tetragonal BiHoPt (#131) by DFT-PBEsol → volume per atom 25.5 Å3/atom
HfTiCu2Ge2 (I4mm), +3.6% biaxial strain in the (110) plane by DFT-PBEsol → cell length a 3.729 Å, lattice parameter c 13.70 Å, volumetric mass density 8.707 g/cc, average distance from each atom to its closest neighbor 2.587 Å, min. Cu–1NN distance 2.556 Å, longest center-to-vertex distance in the Cu coordination polyhedron 3.017 Å
rhombohedral HfO4V (#166) by DFT-PBE → density of states N(E) averaged over approximately EF ± 0.2 eV 0.465 states/eV per atom, degree of spin polarisation around EF 100 %, maximum site-projected spin moment 1.242 μ_B
Sr2RuSnO6 (P4/mmm), at 5 GPa by DFT-r2SCAN → volume strain εV -2.669 %
Ge2SSe (R-3m) by DFT-PBE → ΔHf -0.20 eV atom⁻¹
NaCl-type vanadium(II) oxide by DFT-PBEsol → volume per atom 8.9 Å3/atom [measured: volume 8.57 Å³/atom (diffraction)]
rhombohedral Cu5EuIn (#166) by PBE+U → ΔHf -0.14 eV atom⁻¹
spinel magnesium gallium oxide, biaxially strained by +1% in the (001) plane by DFT-PBE → volume per atom 10.9 Å3/atom
MgCo7O8 (P3m1), +1.5% uniaxial strain along [0001], other dimensions held by MACE-MPA-0 (machine-learned potential) (remark: not the ground state) → total energy per atom referenced to zero strain 1.799 meV atom⁻¹, uniaxial stress (tension positive) 3.098 GPa
Zr4Ti3N7 (C2/m), +1% biaxial strain in the (001) plane by DFT-PBEsol → cell length a 13.80 Å, b-axis length 3.148 Å, lattice parameter c 7.609 Å, volumetric mass density 6.588 g/cc, average distance from each atom to its closest neighbor 2.179 Å, min. Ti–1NN distance 2.123 Å
wurtzite magnesium telluride (#186), biaxially strained by -4.5% in the (0001) plane by DFT-PBEsol → computed lowest direct bandgap 2.224 eV [measured: unstrained MgTe (β, wurtzite, P63mc): band gap 3.49 eV (direct)]
orthorhombic TaW (#65) by EAM (force field) → bulk modulus B 248 GPa
1T-HfSe2 (P-3m1), -3% biaxial strain in the (0001) plane, other dimensions held by PBE0 (remark: doubtful: the step to a band edge, which was taken from another method's bands, may not hold here) → computed lowest direct bandgap 2.359 eV [measured: unstrained HfSe2 (1T, P-3m1): smallest direct gap 2.02 eV (reflectivity)]
trigonal Al3As2P (#156) by DFT (LDA) → bulk modulus B 80 GPa
trigonal CdS3Zn2 (#156), uniaxial strain ∥ [1-100]: -1.2% by DFT-r2SCAN → cell length a 3.877 Å, lattice parameter c 19.46 Å, volumetric mass density 4.409 g/cc, average distance from each atom to its closest neighbor 2.358 Å, min. S–1NN distance 2.318 Å, longest center-to-vertex distance in the S coordination polyhedron 2.529 Å
cubic GaSn2 (#225) by MACE-MPA-0 (machine-learned potential) → volume per atom 27.8 Å3/atom
hexagonal caesium sulphide (#194) by DFT-PBEsol → computed band gap 2.20 eV
rhombohedral CoNiO3 (#148), biaxially strained by -1.5% in the (0001) plane by DFT-PBEsol → net magnetic moment μ 0.20 Bohr magnetons per atom
rhombohedral HfO6Sr4 (#167) by PBE0@PBE → computed lowest direct bandgap 6.119 eV
rhombohedral ordered In0.5Ga0.5AlO3 (#146) by DFT-PBE → electron effective mass m* 0.30 m0
L12 NbRu3 (Pm-3m), at 5 GPa by DFT-PBEsol → volume per atom 14.0 Å3/atom
SnGe3 (R3m) by DFT-PBE → volume per atom 27.0 Å3/atom
trigonal BeSe2Zn (#156) by PBE+D3(BJ) → volume per atom 19.6 Å3/atom
Bi5SbTe9, 2D sheet, strained -1% along both in-plane axes by DFT-PBEsol → average distance from each atom to its closest neighbor 3.047 Å, thickness t measured between outermost atomic centres 7.612 Å, min. Sb–1NN distance 2.949 Å, longest center-to-vertex distance in the Sb coordination polyhedron 3.174 Å
monoclinic Al3N4Y (#12) by DFT-PBE → directionally averaged hole effective mass (harmonic mean) 0.528 m0
antiperovskite Mn3GaC (Pm-3m) by DFT-PBE → density of states N(E) averaged over approximately EF ± 0.2 eV 0.786 states/eV per atom, degree of spin polarisation around EF -39.97 %, maximum site-projected spin moment 1.417 μ_B, directionally averaged bare plasma frequency 3.389 eV, product of resistivity and electron mean free path, averaged over directions 11.62 10⁻¹⁶ Ω m² [measured: ordered moment 1.8 μB (cubic, for Mn, 4.2 K)]
ZnLa2P2Te (P-6m2), -0.75% biaxial strain in the (0001) plane by PBE0@PBE → computed band gap 2.55 eV
trigonal Ge4PbSi3 (#156) by DFT-PBE → ΔHf 0.16 eV atom⁻¹
orthorhombic Cu5IrTi3W (#38), pressurized to 2 GPa by DFT-PBEsol → computed band gap 0.00 eV
TiO2 (Fd-3m), -2.25% biaxial strain in the (110) plane by GLLB-SC (remark: doubtful) → directionally averaged hole effective mass (harmonic mean) 1.767 m0 [measured: unstrained TiO2 (anatase, I41/amd): hole mass 0.8 m_e (298 K)]
B1 magnesium sulphide, shear strain of +1.8% between the [001] and [110] directions by optB88-vdW (remark: doubtful) → electron effective mass m* 0.35 m0
rhombohedral PbSSeSn (#160) by rSCAN (remark: doubtful: the gap is so narrow that the bands may be inverted) → electron effective mass m* 0.18 m0